DFT results

1. ZnY2Pd3 (P4/mmm), -2% (001) biaxial strain: HSE06 average volume per atom 19 Å³/atom
2. Sb4TeSe3Cl4 (P3m1): r2SCAN+D4 average volume per atom 30 Å³/atom
3. VMoRh10 (Imm2): PBEsol average volume per atom 14 Å³/atom
4. Sc2TaNbO8 (Pnc2): r2SCAN average volume per atom 12 Å³/atom
5. C22H14N2 (P2_1/c), under 1.5 GPa: r2SCAN+D3(BJ)-ATM average volume per atom 8 Å³/atom [lab value: C22H14N2 (P21/c) at ambient pressure: volume 9.59 Å³/atom (293 K, diffraction)]
6. Ni4SnSi3 (Cmm2): MACE-MPA-0 (machine-learned potential) (remark: doubtful: it relaxed to a cell whose proportions differ from the given one's by over 8%) average volume per atom 13 Å³/atom
7. Rh4Co4Hg4Al3Ga (P-43m), under 6 GPa: PBEsol average volume per atom 14 Å³/atom
8. TaNbWMo (F-43m), [001] axis strained uniaxially by +0.75%: HISS average volume per atom 17 Å³/atom
9. Ag2InGaO4 (P-3m1): r2SCAN average volume per atom 13 Å³/atom
10. SrFeBi2O6 (R3), [0001] axis strained uniaxially by +3%: r2SCAN average volume per atom 15 Å³/atom
11. Pd4CuAgSn2 (P4/nmm), under 8 GPa: PBEsol average volume per atom 15 Å³/atom
12. InAl5As5Sb (Cm): PET-OMat-S (machine-learned potential) average volume per atom 26 Å³/atom
13. Cs2WOBr5 (I4mm): r2SCAN (remark: doubtful: a missing or small moment may come from starting with too little spin, or none) average volume per atom 34 Å³/atom
14. Mo15Sn2Se19 (R-3c): GFN1-xTB (tight binding) average volume per atom 23 Å³/atom
15. La2SiO2 (I4/mmm): HSE06 average volume per atom 22 Å³/atom
16. MgHg5S3Te3 (P3m1): MS2 average volume per atom 30 Å³/atom